Simulation summary

formula & space group & case & method & remark & result & measured \\
\hline
monoclinic Hg$_4$(HF)(OH)$_4$F$_4$ & P2$_1$, #4 & - & r2SCAN+rVV10 & - & mean atomic volume 12.1 Å3/atom & - \\
Tl2GeO3 & P-1 & - & HSE & - & computed smallest direct gap 2.76 eV; computed band gap with SOC 2.56 eV; D$_{calc}$ 7.19 g/cm3; formation energy with respect to competing phases 21 meV atom⁻¹ & - \\
rhombohedral AgZn$_7$Al$_7$GeP$_8$S$_8$ & R3m, #160 & - & r2SCANh & - & computed band gap with SOC 1.56 eV; formation energy with respect to competing phases 32 meV atom⁻¹ & - \\
SrLa2O4 & R-3m & - & r2SCAN+rVV10 & - & incompressibility 112 GPa & - \\
trigonal As & P$\bar{3}$m1, #164 & - & r2SCAN+rVV10 & - & enthalpy of formation 0.01 eV per atom & As (yellow): formation enthalpy 14.6 kJ/mol, or 0.151 eV/atom (relative to gray arsenic) \\
monoclinic NaNbN$_2$ & P2/c, #13 & - & HSE & - & mean atomic volume 12.1 Å3/atom & - \\
orthorhombic WOsIr$_2$ & Pmmn, #59 & - & r²SCAN & - & net spin moment 0.00 μB per atom & - \\
orthorhombic Mn$_2$AsTe & Pna2$_1$, #33 & - & r²SCAN & - & maximum on-site magnetic moment 4.17 Bohr magnetons; net magnetization 0.95 T; magnitude of the spin polarization at the Fermi level 100 %; ferromagnetic stabilization energy relative to the lowest competing magnetic order 18 meV per magnetic atom & - \\
tetragonal Ba$_3$Cu$_2$Sc$_2$O$_5$Te$_2$ & I4/mmm, #139 & - & HSE & - & computed smallest direct gap 2.31 eV; computed band gap with SOC 2.08 eV; D$_{calc}$ 6.13 g/cm3; formation energy with respect to competing phases -5 meV atom⁻¹ & - \\
orthorhombic PbS & Cmcm, #63 & - & HSE06+D3 & - & computed smallest direct gap 1.61 eV; computed band gap with SOC 1.21 eV; D$_{calc}$ 8.08 g/cm3; formation energy with respect to competing phases 15 meV atom⁻¹ & PbS (cubic, Fm-3m): density 7.6 g/cm³ (298 K); PbS (phase not stated): band gap 0.41 eV (direct, bulk); PbS (rocksalt, Fm-3m): smallest direct gap 0.41 eV (300 K, direct) \\
triclinic Tl$_3$BaV$_5$O$_{15}$ & P$\bar{1}$, #2 & - & r2SCAN+rVV10, with faces that a learned potential relaxed and DFT didn't & - & formation energy of a 5 nm nanoparticle from MLIP-relaxed slabs (no DFT relaxation) -2.321 eV per atom & - \\
triclinic Mn$_4$(OH)$_9$F$_7$·H$_2$O & P1, #1 & - & HSE & - & computed E$_{gap}$ 2.61 eV & - \\
triclinic Ac$_3$SiO$_2$N$_3$ & P$\bar{1}$, #2 & non-spin-polarized & r2SCAN+rVV10 & - & D$_{calc}$ 9.20 g/cm3; cohesive energy 6.36 eV per atom & - \\
orthorhombic HfFeCo (301) surface & Imma, #74 & - & r²SCAN & - & E$_{surf}$ 2.66 J/m² & - \\
rhombohedral MgHfO$_3$ & R3c, #161 & - & HSE & - & computed E$_{gap}$ 6.93 eV & - \\
ZnGeSe3 & P2221 & (101) surface & r²SCAN & - & E$_{surf}$ 0.45 J/m² & - \\
orthorhombic KSnF$_3$ & P2$_1$2$_1$2$_1$, #19 & - & r2SCAN+rVV10 & - & mean atomic volume 18.4 Å3/atom & KSnF3 (P-1): volume 19.00 Å³/atom (293 K, diffraction) \\
rhombohedral CaLaSb$_2$ (10$\bar{1}$7) surface & R$\bar{3}$m, #166 & - & r²SCAN & perhaps lowered by a distortion & E$_{surf}$ 0.53 J/m² & - \\
tetragonal In$_4$SnSe$_4$ & I$\bar{4}$, #82 & - & HSE06 with spin-orbit coupling & - & computed E$_{gap}$ 1.17 eV & In4SnSe4 (Pa-3): band gap 1.6 eV (powder, diffuse reflectance UV-visible spectroscopy) \\
YInS2 & C2 & (001) surface & r2SCAN+rVV10 & - & E$_{surf}$ 0.23 J/m² & - \\
tetragonal TiVC$_2$ & I4$_1$/amd, #141 & - & r²SCAN & - & D$_{calc}$ 5.38 g/cm3; formation energy with respect to competing phases 38 meV atom⁻¹; cohesive energy 6.90 eV per atom; DOS at E$_F$ 0.31 per eV per atom & - \\
phe-BeP$_2$N$_4$ & - & - & r2SCAN+rVV10 & - & D$_{calc}$ 3.27 g/cm3; formation energy with respect to competing phases -122 meV atom⁻¹; cohesive energy 5.22 eV per atom & - \\
Sr$_2$Sb$_2$O$_7$ weberite & - & - & derived from HSE06, and from the study of self-trapping (r2SCAN, with the carrier's self-interaction removed) & - & computed band gap minus the self-trapped hole level depth 1.81 eV & - \\
TiNb3Se2 & C2/m & - & r²SCAN & - & mean atomic volume 18.5 Å3/atom & - \\